First-principles data

Crystal & Space group & Method & Remark & V/N [Å^3/atom] & experiment \\
\hline
SrTiO$_3$ & Amm2, no. 38 & MS1 & doubtful & 12.1 & SrTiO3 (Pm-3m): volume = 11.91 Å³/atom (diffraction) \\
Bi$_5$SbS$_4$Te$_5$ & Cm, no. 8 & r2SCAN+D3(BJ) & - & 30.9 & - \\
Sr$_3$Au$_2$Sn & P4/mmm, no. 123 & GGA-PBEsol & - & 28.1 & - \\
Pb$_2$SnMgS$_4$ & P$\bar{1}$, no. 2 & HSE & - & 23.9 & - \\
NaHF$_2$ & Pnnm, no. 58 & GGA-PBEsol & - & 11.2 & NaHF2 (R-3m): volume = 11.98 Å³/atom (diffraction) \\
Cs$_2$Zn$_2$STe$_2$ & C2/m, no. 12 & HSE & - & 34.7 & - \\
Nb$_8$Mn & I4/mmm, no. 139 & r2SCAN+rVV10 & - & 17.0 & - \\
LiFeSi$_2$O$_6$ & C2/c, no. 15 & GGA-PBEsol & not the ground state & 10.5 & volume = 10.42 Å³/atom (diffraction) \\
FeMn6Pd & Pmm2 & MACE-MPA-0 (machine-learned potential) & - & 11.9 & - \\
MoOBrCl$_3$ & P1, no. 1 & rev-vdW-DF2 & - & 23.7 & - \\
ScTiPd$_6$ & P4/mmm, no. 123 & r²SCAN & - & 15.3 & - \\
PdAu$_2$Sn$_4$ & C2/m, no. 12 & GGA-PBEsol & - & 22.6 & - \\
GeSbSe & C2/m, no. 12 & rev-vdW-DF2 & - & 28.1 & - \\
Ga$_2$Al$_6$N$_6$AsP & Cm, no. 8 & r²SCAN & - & 12.9 & - \\
NbTa8 & I4/mmm & r²SCAN & - & 18.1 & - \\
In$_2$Al$_5$GaP$_6$Sb$_2$ & Pm, no. 6 & GGA-PBEsol & - & 23.6 & - \\
TiRu$_3$P$_2$ & Pmc2$_1$, no. 26 & GGA-PBEsol & - & 13.2 & - \\
Sc$_2$O$_3$ & R$\bar{3}$c, no. 167 & MN15 & - & 11.7 & Sc2O3 (Ia-3): volume = 11.89 Å³/atom (296 K, diffraction) \\
Ta3NbGa2 & Amm2 & PET-OMAD-S (machine-learned potential) & - & 16.8 & - \\
Ag$_3$Sb & P6$_3$/mmc, no. 194 & MACE-MPA-0 (machine-learned potential) & - & 20.1 & Ag3Sb (Pmm2): volume = 18.69 Å³/atom (diffraction) \\
Au12InSi & R-3 & GGA-PBEsol & - & 17.3 & - \\
YNi$_4$Sb$_2$ & P4$_2$/mnm, no. 136 & GGA-PBEsol & - & 15.7 & - \\
Sr$_2$Pt$_2$AlGa$_3$Si$_2$ & C2, no. 5 & SG4 & - & 19.3 & - \\
Li2HgSnS3Te & Cm & GGA-PBEsol & - & 24.4 & - \\
RbAuC$_2$ & P4/mmm, no. 123 & r²SCAN & - & 26.2 & - \\
Pd$_2$Ni & Immm, no. 71 & r²SCAN & - & 13.7 & - \\
Fe$_5$Ir$_7$ & Cmmm, no. 65 & PET-OMat-S (machine-learned potential) & not the ground state & 12.9 & - \\
Mo$_3$MnAl$_2$C$_2$ & Cm, no. 8 & r²SCAN & - & 12.8 & - \\
Sr$_2$HfZrSb$_4$ & P2/m, no. 10 & PET-OMat-S (machine-learned potential) & - & 30.4 & - \\
TaV$_2$Co$_5$ & Cmmm, no. 65 & r²SCAN & - & 11.7 & - \\
MgZr$_2$Rh & P4mm, no. 99 & GGA-PBEsol & - & 19.2 & - \\
SrMg2I6 & C2/m & r2SCAN+D3(BJ) & - & 38.4 & - \\